Crystal & Space group & Case & Theory & Average volume per atom [Å³/atom] & observed \\
\hline
CrNTi$_2$ & R$\bar{3}$m & - & r²SCAN & 13 & - \\
BrClILa & R3m & - & r2SCAN+D3(BJ) & 35 & - \\
Be$_4$OS$_3$ & P$\bar{4}$3m & - & GGA-PBEsol & 12 & - \\
Br$_2$ClHK$_4$ & P2/m & - & PET-MAD-S 1.6 (machine-learned potential) & 32 & - \\
AlBN$_2$ & R3m & at 3 GPa & PET-MAD-S 1.6 (machine-learned potential) & 8 & - \\
In5Ga2Sb7 & I-4m2 & - & HSE06 & 33 & - \\
aluminum diboride & P6/mmm & uniaxial strain ε = +1.2% along [11$\bar{2}$0] & r²SCAN & 9 & - \\
ordered BiTe$_{0.5}$S$_{0.5}$ & R3m & - & PET-OMat-S (machine-learned potential) & 29 & - \\
Cd$_2$Sn$_2$Te$_5$Zn & R3m & - & PET-OMat-S+D3(BJ) (machine-learned potential) & 37 & - \\
magnesium boron nitride & P4/mmm & at 15 GPa & GGA-PBEsol & 10 & Mg3BN3 (P63/mmc) at ambient pressure: volume = 12.46 Å³/atom (diffraction) \\
Cs$_2$H$_4$Mg & I4/mmm & - & r²SCAN & 20 & Cs2H4Mg (Pnma): volume = 23.59 Å³/atom (diffraction) \\
BaS2 & I4/mcm & - & r²SCAN & 28 & BaS2 (C2/c): volume = 29.04 Å³/atom (diffraction) \\